Calculated properties

## strontium calcium vanadium oxide (Sr3CaV12O32) (C2/m)
r2SCAN+U results
bulk modulus: 63 GPa

## hafnium copper nitride (Hf2CuN) (Cmcm), (001) slab
DFT-r2SCAN results
surface energy: 1.9 J/m2

## Hg3TeSe2 (Cc), (010) surface
DFT-r2SCAN results
surface energy: 0.1 J/m2

## strontium cadmium arsenide (Sr2CdAs2) (Cmc21)
DFT-r2SCAN results
shear modulus: 27 GPa
Young's modulus: 67 GPa

## scandium silver nitride (Sc3AgN) (Imma)
DFT-r2SCAN results
density: 4.97 g/cm³
energy above competing phases: -29 meV/atom
cohesive energy: 4.97 eV/atom
states at Fermi level: 0.84 per eV per atom

## yttrium germanide (YGe2) (Cmmm)
DFT-r2SCAN results
bulk modulus: 78 GPa

## silver bismuth selenide (Ag3BiSe4) (I-42m)
r2SCAN+rVV10 results
formation energy: -0.1 eV/atom

## Ba2Ga6O11 (Pnnm)
a calculation of effective masses (r2SCAN on HSE06's structure, without spin-orbit coupling) results
remark: or more
hole mass in the heaviest direction: 50 mₑ

## barium indium oxide (Ba3In2O6) (I4/mmm)
r2SCAN for the defects, against the other code's G0W0 band edges results
p-type doping limit above G0W0's valence-band top: 1.00 eV
n-type doping limit below G0W0's conduction-band bottom: -0.38 eV

## calcium gadolinium oxide (Ca2GdO3) (P-3m1), Ni_i
DFT-r2SCAN results
change of the cell's net moment with one Ni atom added: 1.88 μB

## SiNF (Pmn21)
r2SCAN+rVV10 results
volume: 11 Å³/atom

## Sc2O2Te (I4/mmm)
DFT-r2SCAN results
shear modulus: 45 GPa
Young's modulus: 118 GPa

## copper magnesium aluminum selenide (CuMg2AlSe4) (I-4)
DFT-HSE06 results
theoretical band gap: 2.8 eV

## ZnInAsTe (R3m)
DFT-r2SCAN results
volume: 29 Å³/atom

## intermetallic Lu3Pt5 (P-62m)
DFT-r2SCAN results
formation energy: -1.3 eV/atom

## Mn3Ge5Br16 (Cm)
DFT-r2SCAN results
formation energy: -0.8 eV/atom

## intermetallic Zr4RuPd (I422), (111) slab
DFT-r2SCAN results
surface energy: 1.7 J/m2

## SnCdTeO6 (P312)
the study of doping limits (r2SCAN, against HSE06's band edges) results
n-type doping limit below the conduction-band bottom: -0.61 eV
p-type doping limit above the valence-band top: 2.12 eV

## intermetallic FeCo6Al5 (Cmmm), (010) slab
RPBE results
surface energy: 1.8 J/m2

## mercury indium sulfide (Hg5In2S8) (I-4m2)
DFT-r2SCAN results
magnetic moment: 0.0 μB/atom

## zinc iron tantalum oxide (Zn7FeTa8O28) (P1)
DFT-HSE06 results
theoretical band gap: 2.7 eV

## intermetallic La3Pt2Cu (Cmcm)
r2SCAN+rVV10 results
shear modulus: 18 GPa
Young's modulus: 51 GPa

## ScNiSn (Pnma)
DFT-r2SCAN results
bulk modulus: 109 GPa

## intermetallic TmPt3 (Pm-3m)
DFT-r2SCAN results
formation energy: -1.2 eV/atom
experiment: formation enthalpy -364.4 kJ/mol (powder, direct synthesis calorimetry)